DFT results

* ordered Sn₀.₃₇₅Si₀.₆₂₅ in Cmm2: PBEsol atomic volume 25 Å³/atom
* SrFe₂ZrO₆ in R32: rigid-ion Morse (force field) atomic volume 11 Å³/atom
* pyrite-type PdSb₂: PBE atomic volume 24 Å³/atom; vs observed: volume = 22.45 Å³/atom (diffraction)
* Pd₄Se in P-42₁c, under biaxial strain of +1% in the (001) plane: PBEsol atomic volume 15 Å³/atom
* TaPI in P-6m2, P-6m2 configuration, 5% heteroatomic pairs: PBE+D3(BJ) atomic volume 22 Å³/atom
* ordered GaAs₀.₇₅P₀.₂₅ in Cm, under biaxial strain of -3% in the (001) plane: r²SCAN+D3(BJ) atomic volume 21 Å³/atom
* ordered W₀.₅Mo₀.₅N in Pmm2, -0.75% uniaxial deformation along [010]: r2SCAN atomic volume 10 Å³/atom
* MnS in R-3m, +0.8% uniaxial deformation along [0001]: MACE-MPA-0 (machine-learned potential) atomic volume 17 Å³/atom; vs observed: unstrained MnS (F-43m): volume = 21.95 Å³/atom (diffraction)
* ordered NiGe₀.₅Si₀.₅ in Pmm2: PET-OMat-S (machine-learned potential) atomic volume 12 Å³/atom
* NaCr₇O₁₂ in Im-3: PBE+U atomic volume 10 Å³/atom
* MgRuPBi in R3m: SevenNet-0 (machine-learned potential) atomic volume 22 Å³/atom
* ordered In₀.₅Ga₀.₅N in P-4m2: PBEsol atomic volume 14 Å³/atom
* CoPtB in Ima2: PBEsol atomic volume 10 Å³/atom
* Cs₂Pb₂Cl₃Br₃ in Pmmm: PBEsol atomic volume 38 Å³/atom
* SnNiPF in P4/mmm, at 12 gigapascals: PET-OMat-S (machine-learned potential) atomic volume 15 Å³/atom
* Cu₂TaCo₃ in Cm: PBEsol atomic volume 12 Å³/atom